At the r2SCAN level, Hf4Zr2Sn3N4 (space group P-6m2) shows a magnetic moment of 0.00 μ_B/atom. At the r2SCAN level, LuGdCaO4 (space group Pnma) shows a computed band gap of 3.70 eV. At the HSE06 level, bixbyite In2O3 (space group Ia-3) shows an E_f of -1.63 eV per atom. In the lab, it shows a formation enthalpy of -925.8 kJ/mol (298 K, Kubaschewski thermochemical tables). At the an optimally tuned hybrid level, Mg2S2Cl3 (space group P-1) shows a computed band gap of 5.02 eV.